DFT results

[WC] PdPtCu₂O₄ in P2/m, no. 10: density of states within about 0.2 eV of the Fermi energy = 0.751 states/eV per atom
[r²SCAN] Pd₄Cu₃Ga in I4/mmm, no. 139: formation energy = -0.4 eV per atom
[LDA] Cu4Al5 in P-1: density of states within about 0.2 eV of the Fermi energy = 0.300 states/eV per atom
[HSE06+D3] C₂₂H₁₈N₄O₆S₂ in P2₁/c, no. 14: computed direct band gap = 2.148 eV
[MS-PBEl] Li₇Cu in C2/m, no. 12 (remark: doubtful: it includes the strain energy of another functional's geometry): formation energy = 0.0 eV per atom
[r2SCAN+D3(BJ)] C₄N₅S₃ in P-1, no. 2, biaxially strained by +2% in the (100) plane: cell volume per atom = 14 Å³ per atom [expt.: unstrained C4N5S3 (P-1): volume 14.26 Å³/atom (293 K, diffraction)]
[GGA-PBEsol] KAg2PO4 in I-42m: formation energy = -1.5 eV per atom
[HSE] HfPdAs in P-62m, no. 189: computed Eg = 0.0 eV
[GGA-PBEsol] MgLuCu₂ in Cmcm, no. 63 (remark: without LO-TO splitting): highest Γ-point phonon frequency = 246 cm^-1
[r²SCAN] GaB₂NP₂ in P3m1, no. 156: aggregate shear-wave velocity VS = 5.990 km/s, θD from elastic constants = 863.2 K
[r²SCAN] Nb2TaVGe2 in Immm, on the lattice of Zr2TaVGe2: avg. NN distance rNN = 2.716 Å, Nb-site bond length averaged over the 5 nearest neighbours = 2.760 Å
[r²SCAN] Ru₂Co₂Ag in I4mm, no. 107, at the lattice parameters of Ru₂Co₂Cu (remark: doubtful): C44 = 175.6 GPa, VRH Poisson's ratio = 0.328, longitudinal sound speed in the polycrystalline material = 6.204 km/s, aggregate shear-wave velocity VS = 3.138 km/s, θD from elastic constants = 455.3 K